Formula; Symmetry; Case; Method; Remark; Volume [Å³ per atom]; experiment
Ge5C3; P-43m; -; PET-MAD-S 1.6 (machine-learned potential); -; 14.4; -
Co; Cmcm; -; DFT (LDA); -; 10.4; Co (Fm-3m): volume 11.13 Å³/atom (diffraction)
HfSnO4; I-4; -; MACE-MPA-0 (machine-learned potential); -; 28.6; -
YInSc8Ga2N12; C2/m; -; PET-OMat-S (machine-learned potential); -; 11.7; -
SnC7; P-43m; -; DFT-PBE; -; 8.2; -
Rb3Na2Br5; I4/mmm; P = 6 GPa; PBE+D3(BJ); -; 28.4; -
MgCu2SnTe4; I-4; -; DFT-PBE; -; 31.3; -
AgCuCl2; P4/mmm; -; AM05; -; 18.7; -
CoCu3; Pmm2; -; PET-OMat-S (machine-learned potential); -; 11.6; -
Sb4SeTe5; Cm; P = 2 GPa; PBEsol+D3; -; 28.9; -
Fe2IrNi2; R-3m; -; DFT-PBEsol; not the ground state; 11.6; -
W2VSi3; Cm; -; DFT-r2SCAN; -; 14.0; -
Ga5Sb4As; I-4m2; -; rSCAN; -; 27.7; -
CoPtPd2Si4; Pm; +2% uniaxial deformation along [010]; PET-OMat-S (machine-learned potential); -; 14.3; -
Mo2SSe2Te; P3m1; P = 2 GPa; PET-OMAD-S+D3(BJ) (machine-learned potential); -; 18.5; -
Zn2ZrGeO6; R3; -; DFT-PBEsol; -; 10.6; -
WO3; Pm-3m; -; DFT-r2SCAN; -; 13.7; WO3 (P21/c): volume 13.24 Å³/atom (diffraction)
ZnGeSi2N4; I-4; -2% uniaxial deformation along [001]; MACE-MPA-0 (machine-learned potential); -; 11.5; -
Bi2Se; P-3m1; +2.4% biaxial strain in the (10-10) plane; SevenNet-l3i5 (machine-learned potential); -; 33.2; -
MnPd; P-6m2; -; RPBE; not the ground state; 15.9; MnPd (P4/mmm): volume 14.84 Å³/atom (diffraction)
BiAsSe4; I4_1/a; -; SevenNet-l3i5 (machine-learned potential); -; 26.7; -
fluorite-type LaH2; Fm-3m; +1.5% uniaxial deformation along [001]; PET-OMAD-S (machine-learned potential); -; 14.6; unstrained LaH2 (Fm-3m): volume 15.17 Å³/atom (diffraction)
NbMoRu6; P4/mmm; biaxially strained by +3% in the (001) plane; rev-vdW-DF2; -; 14.7; -
simple cubic Bi; Pm-3m; -; PBE+D3(BJ); -; 33.6; Bi (R-3m): volume 35.38 Å³/atom (diffraction)